DFT results

crystal & symmetry & method & average volume per atom [Å³/atom] & experimental value \\
\hline
NbTa3N5 & Cm, no. 8 & GGA-PBEsol & 11.0 & - \\
CuMg2F8 & C2/m, no. 12 & SevenNet-l3i5 (machine-learned potential) & 11.6 & - \\
Ag2Cr2SbS6 & C2/m, no. 12 & SevenNet-l3i5 (machine-learned potential) & 23.0 & - \\
Ag2PdCr & P4/mmm, no. 123 & HSE & 16.6 & - \\
FeRuTiGe & F-43m, no. 216 & PET-OMat-S (machine-learned potential) & 13.2 & - \\
HgBe2CdTe4 & I-42m, no. 121 & GGA-PBEsol & 27.8 & - \\
Ga3FeNb2 & P63/mmc, no. 194 & PET-OMat-S (machine-learned potential) & 14.9 & - \\
Sn2AuAg5 & Amm2, no. 38 & GGA-PBEsol & 18.6 & - \\
CdRb2F4 & I4/mmm, no. 139 & PBEsol+D3 & 19.1 & - \\
NiPdCa2As4 & Pm, no. 6 & GGA-PBEsol & 19.4 & - \\
AgNi2Pd3V6 & C2/m, no. 12 & MACE-MPA-0 (machine-learned potential) & 13.7 & - \\
NaIO3 & Pnma, no. 62 & HSE & 15.2 & volume 14.94 Å³/atom (diffraction) \\